First-principles data

[MACE-MPA-0 (machine-learned potential)] jadeite (NaAlSi2O6) (C2/c): volume = 10.5 A^3/atom; vs expt.: volume 10.02 Å³/atom (2 K, diffraction)
[PBE] FeB-type TiSi (#62): volume = 14.9 A^3/atom